* LaBi₂O₄I in P4/mmm: r²SCAN+rVV10 theoretical band gap 1.7 eV
* hexagonal GeO₂: HSE06 theoretical band gap 5.5 eV; vs measured: band gap 6.6 eV (hexagonal, quartz type)
* CaCeV₂O₈ in I-4m2: HSE06 theoretical band gap 3.3 eV
* rock-salt MgSe: HSE06 theoretical band gap 2.7 eV; vs measured: MgSe (zincblende, F-43m): band gap 4.0 eV
* olivine-type Cd₂GeO₄: HSE06 theoretical band gap 2.8 eV; vs measured: band gap 3.15 eV (powder, photoelectrolysis spectra)
* K₂Dy(CO₃)(PO₄) in P2₁/m: HSE06 (remark: 4f levels left out) theoretical band gap 6.2 eV
* jadeite (NaAlSi₂O₆): HSE06 theoretical band gap 7.4 eV
* Ag₂CdSiTe₄ in I-42m: HSE06 theoretical band gap 1.1 eV
* Ba₃P₄ in Fdd2: DD-r²SCANH with spin-orbit coupling theoretical band gap 1.2 eV
* Sr₃ThSe₇ in Imm2: HSE06 theoretical band gap 1.4 eV
* InGa₃O₆ in Cm: r²SCANh theoretical band gap 3.6 eV; vs measured: (In0.25Ga0.75)2O3 (alloy): band gap 4.55 eV (PLD film)
* Rb₂TiTeO₆ in Fm-3m: r2SCAN theoretical band gap 1.6 eV